First-principles data

HSE06 hybrid DFT predicts that Mg2Sc6NO (Fm-3m) has a volume per atom of 18.1 Å^3/atom.
r²SCAN+SOC gives MgPd2 (Fd-3m) a volume per atom of 16.9 Å^3/atom.
BEEF-vdW predicts that Mo4S5Se3 (Pm) (remark: doubtful: it relaxed to a cell whose proportions differ from the given one's by over 8%) has a volume per atom of 21.3 Å^3/atom.
HSE03 gives Fe2O3 (R-3c) a volume per atom of 8.7 Å^3/atom. When it is measured, the volume is 10.09 Å³/atom (diffraction).
DFT (PBEsol) predicts that SiGe (P4322) (+2.4% uniaxial strain along [001]) has a volume per atom of 21.5 Å^3/atom.
rev-vdW-DF2 predicts that PbAs2S4 (R-3m) has a volume per atom of 22.3 Å^3/atom. Experiment gives PbAs2S4 (Pnma) a volume of 23.16 Å³/atom (diffraction).
r²SCAN+rVV10 predicts that Pb3Cl3IBr2 (R3) has a volume per atom of 34.2 Å^3/atom.
HSE06 hybrid DFT gives Na2HfTeO6 (R-3) a volume per atom of 11.9 Å^3/atom.
DFT (PBEsol) gives Nb2VAlN2 (Imm2) a volume per atom of 12.3 Å^3/atom.
DFT-LDA predicts that PbHgSSe (P3m1) has a volume per atom of 26.8 Å^3/atom.
bond-order (force field) gives ZnCdTe2 (P-4m2) ((4+4) SL) a volume per atom of 30.6 Å^3/atom.
GFN1-xTB (tight binding) gives Si5C3 (R3m) a volume per atom of 13.7 Å^3/atom.
r2SCAN meta-GGA gives roquesite (CuInS2) (under biaxial strain of +2% in the (001) plane) a volume per atom of 21.5 Å^3/atom. Experimentally, unstrained CuInS2 (I-42d) has a volume of 21.04 Å³/atom (diffraction).
DFT (PBEsol) gives TaNbC2 (I41/amd) a volume per atom of 11.0 Å^3/atom.
MACE-MPA-0 (machine-learned potential) predicts that Au5Ni (P4/mmm) has a volume per atom of 16.9 Å^3/atom.
PET-OMat-S+D3(BJ) (machine-learned potential) predicts that AsF3 (Cmcm) has a volume per atom of 14.4 Å^3/atom.
DFT (PBEsol) predicts that ZnZr3N4 (I4/mmm) has a volume per atom of 11.5 Å^3/atom.
AM05 predicts that SrCaAu2Sb2 (Cm) has a volume per atom of 26.8 Å^3/atom.
PET-OMAD-S (machine-learned potential) predicts that Mg2HfTiN4 (P2/m) (+0.5% uniaxial strain parallel to [001]) has a volume per atom of 10.4 Å^3/atom.
r²SCAN+D3(BJ) predicts that Zr2Sn2PtS10 (P-3m1) (at 1.5 GPa) has a volume per atom of 21.0 Å^3/atom.
r2SCAN meta-GGA predicts that Sn3CdSSe3 (R3m) has a volume per atom of 25.9 Å^3/atom.
MS1 predicts that SnSiO4 (P222_1) has a volume per atom of 18.2 Å^3/atom.
rigid-ion Morse (force field) gives SnGeSiO6 (P312) (under biaxial strain of -1.5% in the (0001) plane) a volume per atom of 9.7 Å^3/atom.
DFT (PBEsol) gives CSi3Ge4 (R3m) a volume per atom of 19.0 Å^3/atom.
DFT (PBEsol) gives LiH (R3m) a volume per atom of 8.0 Å^3/atom. In the lab, LiH (Fm-3m) shows a volume of 8.16 Å³/atom (diffraction).
HSE06 hybrid DFT predicts that Cu2CdSiTe3S (Cm) has a volume per atom of 25.8 Å^3/atom.
DFT-LDA predicts that CaPdGa2Si (I4mm) has a volume per atom of 17.8 Å^3/atom.
DFT (PBEsol) gives perovskite LaYO3 (P = 6 GPa) a volume per atom of 14.4 Å^3/atom.
r²SCAN+D3(BJ)-ATM+SOC gives Sn2TiSe4Te2 (C2/m) a volume per atom of 26.9 Å^3/atom.
r2SCAN meta-GGA gives ErInCu4 (F-43m) a volume per atom of 15.2 Å^3/atom.
r2SCAN meta-GGA predicts that Mn3ReGa4Si4 (I4mm) has a volume per atom of 12.5 Å^3/atom.
r²SCAN+SOC predicts that RbLi2AsBr6 (R-3) has a volume per atom of 32.6 Å^3/atom.